First-principles data

Crystal  Space group  System  Functional  Remark  Result  experiment
InGa2AlO6  R3  +1.12% shear strain between [0001] and [11-20]  r2SCAN  -  energy relative to the unstrained cell 0.368 meV/atom; shear stress 0.964 GPa  -
BaPbRu2O6  I-42m  -  PBE  -  density of states within about 0.2 eV of the Fermi level 0.434 states/eV per atom; spin polarisation near the Fermi level -24.14 %; largest spin moment on one atom 1.290 μB  -
W2S3Se  P3m1  -  GW (G0W0@PBE)  -  computed smallest direct gap 1.868 eV  -
ZrMoN2  P-6m2  -  PBE  -  lattice constant a 3.007 Å; lattice constant c 5.640 Å; density 8.092 g/cm³; mean distance to the nearest neighbour 2.200 Å  -
Rb2PtS2  Immm  +3% biaxial strain in the (001) plane  PBE  -  longest distance from S to its first shell of neighbours 2.426 Å; strain normal to the (001) plane -1.359 %  -
tetragonal ordered Ba0.5Sr0.5TiO3  P4/mmm  -1.2% biaxial strain in the (100) plane  revPBE  doubtful  hole mass (harmonic mean over directions) 1.191 m_e  -
PbFI  P4/nmm  -  WC  doubtful: it relaxed to a cell whose proportions differ from the given one's by over 8%  volume 26.0 Å³ per atom  volume = 26.33 Å³/atom (293 K, diffraction)
monoclinic N6NbTa5  Cm  +1% biaxial strain in the (010) plane, other dimensions held  PBE  -  density of states within about 0.4 eV of the Fermi level 0.120 states/eV per atom; energy relative to the unstrained cell 4.922 meV/atom; mean in-plane stress, positive in tension 6.960 GPa  -